Calculated properties

Calculations on monoclinic AgHgLiS4Si (#7) (constrained to the LiAgHgSiSe4 lattice) with HSE06 yield a calculated min. direct gap of 2.054 eV. With mBJ, we obtain for rhombohedral Be2MgS5Zn2 (#160) a calculated min. direct gap of 4.192 eV. With HSE12s+SOC, we obtain for fergusonite LuNbO4 (C2/c) (-2% uniaxial strain along [010]) a calculated min. direct gap of 5.743 eV, a directional harmonic mean hole mass ⟨1/m_h*⟩⁻¹ of 1.689 m₀, an E(ε) − E(0) of 3.417 meV per atom and a stress along the uniaxial loading direction (positive for tension) of -4.738 GPa. With HSE06, we obtain for KNaTl2Cl8 (I-4) (-3% uniaxial strain along [100], other dimensions held) a calculated min. direct gap of 3.443 eV. Calculations on monoclinic CaGe4O9 (#5) with WC yield a calculated min. direct gap of 3.175 eV. With HSE06, we obtain for rhombohedral CdS2Se3Zn4 (#160) (biaxial ε_∥ = -1.2%, (0001) plane) a calculated min. direct gap of 2.357 eV, an E(ε) − E(0) of 2.918 meV per atom and a mean in-plane stress σ_∥ (positive = tensile) of -1.519 GPa. With DSH, we obtain for orthorhombic AlIn3N5Sc (#44) (biaxial ε_∥ = +1%, (001) plane) a calculated min. direct gap of 1.831 eV. With vdW-DF, we obtain for W3MoO12 (Pmmm) (-0.8% biaxial strain in the (010) plane) a calculated min. direct gap of 0.281 eV. With r²SCAN, we obtain for TlInB2O6 (R-3) (-2% biaxial strain in the (11-20) plane) a calculated min. direct gap of 2.886 eV. Calculations on CTe2 (P42/mnm) with r2SCAN-L yield a calculated min. direct gap of 1.825 eV. With HSE06, we obtain for monoclinic Pt2Se5TeTi (#8) (constrained to the ZrPt2Se5Te lattice) a calculated min. direct gap of 0.782 eV. Calculations on 21H-SiC (P3m1) (+2% biaxial strain in the (0001) plane) with HSE06 yield a calculated min. direct gap of 3.662 eV, a directional harmonic mean hole mass ⟨1/m_h*⟩⁻¹ of 0.542 m₀, an E(ε) − E(0) of 15.47 meV per atom and a mean in-plane stress σ_∥ (positive = tensile) of 11.60 GPa. When unstrained SiC (3C, F-43m) is measured, the smallest direct gap is 6.0 eV (298 K). When unstrained SiC (α, P63mc) is measured, the hole mass is 1 m_e (weighted average). Calculations on monoclinic C6Cl4Os2S6 (#12) (external pressure of 2 GPa) with HSE06 yield a calculated min. direct gap of 2.799 eV. Calculations on orthorhombic Mg4SSe2Te (#25) (external pressure of 2 GPa) with PBE0@PBE yield a calculated min. direct gap of 3.550 eV. With HSE06, we obtain for rhombohedral Al3BiGaP3 (#160) a calculated min. direct gap of 0.788 eV, a directional harmonic mean hole mass ⟨1/m_h*⟩⁻¹ of 0.273 m₀, a VRH shear modulus G of 43.63 GPa, a Hill-averaged Young's modulus of 109.6 GPa, a stiffness matrix element C11 of 139.8 GPa and a stiffness matrix element C12 of 45.59 GPa. Calculations on SrCaZnP2 (Cmc21) (-3% biaxial strain in the (001) plane, other dimensions held) with PBEsol0 yield a calculated min. direct gap of 2.466 eV. With LDA, we obtain for trigonal SiSn (#164) (under uniaxial strain of -2% in the [11-20] direction) (remark: doubtful: the gap is so narrow that the bands may be crossed or inverted) a calculated min. direct gap of 0.102 eV. Calculations on rhombohedral AsB3N2 (#155) (biaxial ε_∥ = -1.5%, (0001) plane) with HSE06 yield a calculated min. direct gap of 2.416 eV. With HSE06@PBE, we obtain for rhombohedral HgMgS2 (#160) a calculated min. direct gap of 1.694 eV. With rev-vdW-DF2, we obtain for trigonal HfMo2S8 (#164) a calculated min. direct gap of 0.698 eV. With HSE06, we obtain for cubic P4Sn3 (#215) (biaxial ε_∥ = +0.8%, (111) plane) a calculated min. direct gap of 1.539 eV, an optical transition energy (median) of 4.470 eV, an E(ε) − E(0) of 1.121 meV per atom and a mean in-plane stress σ_∥ (positive = tensile) of 0.905 GPa. Calculations on orthorhombic Hg3Se2Te2Zn (#35) with r²SCAN (remark: doubtful: the gap is so narrow that the bands may be crossed or inverted) yield a calculated min. direct gap of 0.049 eV. Calculations on cubic potassium tantalate (biaxial ε_∥ = +0.5%, (110) plane) with r2SCAN-L yield a calculated min. direct gap of 2.919 eV. Measurements on unstrained KTaO3 (Pm-3m) find a smallest direct gap of 4.35 eV (single crystal, spectroscopic ellipsometry). With GW (G0W0 from r2SCAN), we obtain for monoclinic Cd5Hg2STe6 (#8) (biaxial ε_∥ = -2.4%, (001) plane) a calculated min. direct gap of 0.939 eV.